O11P2Te3 in No. 14 / DFT (r2SCAN) / Fröhlich α (electrons): 5.36 / polaronic binding energy of a conduction electron: 359 meV / valence-band Fröhlich constant: 9.51 / effective LO phonon energy ħω_LO: 62 meV
BaBi2O6 in No. 162 / DFT (r2SCAN) / ε∞: 3.97 / vibrational part of the static dielectric constant: 7.47 / index of refraction: 1.99 / optical anisotropy Δn: 0.289 / reflectance in the transparent region below the gap: 0.110 / electronic polarizability: 18.7 Å³ per formula unit
Rb2S4Zn3 in No. 72 / DFT (r2SCAN) / root-mean-square displacement of Rb along one axis at 0 K: 0.056 Å / root-mean-square displacement of Zn along one axis at 0 K: 0.049 Å / root-mean-square displacement of S along one axis at 0 K: 0.055 Å
gamma-aluminum oxide hydroxide in No. 36 / r2SCAN+rVV10 and r2SCAN (remark: signs depend on the cell's orientation) / piezoelectric charge constant (d15): -0.5 pC/N / piezoelectric charge constant (d24): -9.3 pC/N / piezoelectric charge constant (d31): -0.2 pC/N / piezoelectric charge constant (d32): -5.6 pC/N / piezoelectric charge constant (d33): -0.2 pC/N
Au2STe in No. 8, at 300 K / r2SCAN+rVV10 / intragranular κ_lat along the a axis (grain size 100 nm): 1.4 W/(m K) / intragranular κ_lat along the b axis (grain size 100 nm): 6.5 W/(m K) / κL ∥ c (within one 100 nm grain): 3.5 W/(m K)
Na2C2O4 in P21/c / DFT (r2SCAN) / ε∞: 2.28 / vibrational part of the static dielectric constant: 2.87 / index of refraction: 1.51 / optical anisotropy Δn: 0.169 / reflectance in the transparent region below the gap: 0.041 / electronic polarizability: 6.64 Å³ per formula unit; vs measured: refractive index = 1.415 (at 589 nm, least principal value)
MgO3Zn2 in No. 44 / DFT (r2SCAN) / elastic tensor component C11: 224 GPa / elastic tensor component C12: 75.9 GPa / elastic tensor component C13: 127 GPa / elastic tensor component C22: 220 GPa / elastic tensor component C23: 127 GPa / elastic tensor component C33: 166 GPa
rhombohedral cesium lead trifluoride, p-type transport / HSE06 + spin-orbit coupling / peak thermoelectric power factor per relaxation time at 300 K: 3.2 ×10¹⁰ W/(m K² s) / peak thermoelectric power factor per relaxation time at 600 K: 8.9 ×10¹⁰ W/(m K² s) / peak thermoelectric power factor per relaxation time at 900 K: 19 ×10¹⁰ W/(m K² s)